When C8H7IO (Cc) is measured, the volume is 11.80 Å³/atom (173 K, diffraction). We ran r2SCAN+rVV10 on C8H7IO (Cc, No. 9) and found that its volume per atom is 11.1 Å³/atom.
In the lab, Cu5Zn4Te3O18 (C2) shows a volume of 11.27 Å³/atom (diffraction). When Cu5Zn4Te3O18 (C2/c, No. 15) is calculated with r2SCAN+U, the volume per atom is 11.2 Å³/atom.